## VAuO₃ [Imma]
DD-r2SCANH with spin-orbit coupling results
theoretical energy band gap: 1.85 eV

## ScYTe₂Se₂ [P1̄], temperature: 600, bands: hse06, carriers: electrons, doping: 19
strained cells' stresses (r2SCAN) results
P-wave modulus (AMSET input): 77 GPa

## Bi₂Hg [P3̄m1]
r2SCAN+rVV10 results
formation energy per atom: 0.06 eV per atom

## D022 Ni₃Ta [I4/mmm], (112) surface plane, NM calculation
r2SCAN meta-GGA results
specific surface energy: 2.57 J/m²

## orthorhombic silver aluminium oxide
r2SCAN meta-GGA results
atomic volume: 12.7 Å^3/atom
expt.: volume = 12.73 Å³/atom (diffraction)

## Al₂Re₃Ti₂ [I4/mmm]
r2SCAN, intrinsic part, bands filled at 300 K results
σSH (r2SCAN, spin ∥ spin current): 271 ħ/e S/cm
spin Hall conductivity (r2SCAN): -85 ħ/e S/cm

## InGe2S [P-3m1]
r2SCAN+rVV10 results
bulk modulus: 44 GPa

## Zr₂SmLaO₇ [Imma]
r2SCAN meta-GGA results
atomic volume: 14.0 Å^3/atom

## MnP-type platinum monogermanide [Pnma]
r2SCAN meta-GGA results
width of the spectral range with hyperbolic behavior: 0.00 eV
C* value in CIELAB colour space: 4
L*: 76
red–green coordinate a*: -1
b* value: -4
lowest principal plasma energy: 4.27 eV

## AlSiCN [Pmn2₁]
r2SCAN meta-GGA results
ε∞ (r2SCAN): 5.37

## CsSnBi [C2221]
r2SCAN meta-GGA results
a-axis lattice thermal conductivity at 300 K (r2SCAN, phonon BTE): 0.25 W/m·K
lattice thermal conductivity along the b axis at 300 K (BTE, r2SCAN): 0.27 W/m·K
phonon thermal conductivity along the c axis at 300 K from r2SCAN Boltzmann transport calculations: 0.26 W/m·K
Λ50 at 300 K (phonon BTE, r2SCAN): 13.0 nm
κL (avg., isotopically pure, 300 K, r2SCAN-BTE): 0.26 W/m·K
four-phonon contribution to the total scattering rate of heat-carrying phonons at 300 K (BTE, r2SCAN): 12.0 %

## GeSiB₇As₇ [Pmm2], temperature: 300
r2SCAN meta-GGA results
max. principal κL (300 K, BTE, r2SCAN): 258.41 W/m·K
κL (avg., isotopically pure, 300 K, r2SCAN-BTE): 242.64 W/m·K
four-phonon contribution to the total scattering rate of heat-carrying phonons at 300 K (BTE, r2SCAN): 11.0 %
Λ50 at 300 K (phonon BTE, r2SCAN): 346.2 nm
a-axis lattice thermal conductivity at 300 K (r2SCAN, phonon BTE): 256.06 W/m·K
lattice thermal conductivity along the b axis at 300 K (BTE, r2SCAN): 258.41 W/m·K

## AlHgSbTe [Pmn2₁]
r2SCAN meta-GGA results
theoretical density: 6.19 g/cm³
E_compound − E_competing phases: 13 meV/atom
cohesive energy: 2.48 eV per atom

## BaAu2Ga2 [I4/mmm]
r2SCAN+rVV10 results
net magnetization: 0.00 μB/atom

## Bi₃LuSr₃ [P2₁3], temperature: 300
r2SCAN+rVV10 results
phonon thermal conductivity along the c axis at 300 K from r2SCAN Boltzmann transport calculations: 0.62 W/m·K

## ordered SbTe₀.₅S₂.₅ [Cmcm], (100) surface plane
r2SCAN+rVV10 results
ionisation energy: 5.53 eV

## W₂Ta₂TiN₃ [I4/mmm]
r2SCAN meta-GGA results
theoretical density: 14.49 g/cm³
E_compound − E_competing phases: 95 meV/atom
cohesive energy: 7.43 eV per atom
electronic DOS g(EF): 0.23 per eV per atom

## Al₃Te₅ [P2₁]
r2SCAN meta-GGA results
net magnetization: 0.00 μB/atom

## Hf3TcAl2 [P-3m1]
r2SCAN meta-GGA results
net magnetization: 0.00 μB/atom

## zincblende magnesium selenide
HSE06 hybrid DFT results
theoretical energy band gap: 3.60 eV
expt.: band gap = 4.0 eV (zincblende)

## Si₂O₃ (disilicon trioxide) [P6̄2c], (101̄0) surface plane
r2SCAN meta-GGA results
specific surface energy: 1.37 J/m²

## AlSc₃H [Pm3̄m], (111) surface plane
r2SCAN meta-GGA results
specific surface energy: 1.17 J/m²

## Fe₂WB₂ [P4/mbm]
r2SCAN meta-GGA results
atomic volume: 9.7 Å^3/atom

## B2PN [I-42d], (102) surface
r2SCAN meta-GGA results
specific surface energy: 1.39 J/m²